Calculations on WSeTe [#58] with rev-vdW-DF2 yield an electron effective mass m* of 0.43 m₀.
With DFT-PBEsol, we obtain for rock-salt MgS [Fm-3m] an a-axis lattice constant of 5.179 Å, a volumetric mass density of 2.696 g/cm^3, an average nearest-neighbor distance of 2.589 Å and an average distance from S to its 6 nearest neighbors of 2.589 Å. As measured, MgS (Fm-3m) has a = 5.2 Å (298 K, X-ray powder diffraction) and a density of 2.66 g/cm³ (calculated from X-ray cell).
With DFT-PBE, we obtain for Ga3P2As(100) [#119] (5.8 Å film) a computed electronic band gap of 0.17 eV.
With DFT-PBE, we obtain for RuCuBaAs2(100) [#119] (4.1 Å film) a near-Fermi-level density of states (DOS, window half-width ≈ 0.2 eV) of 0.698 states/eV per atom.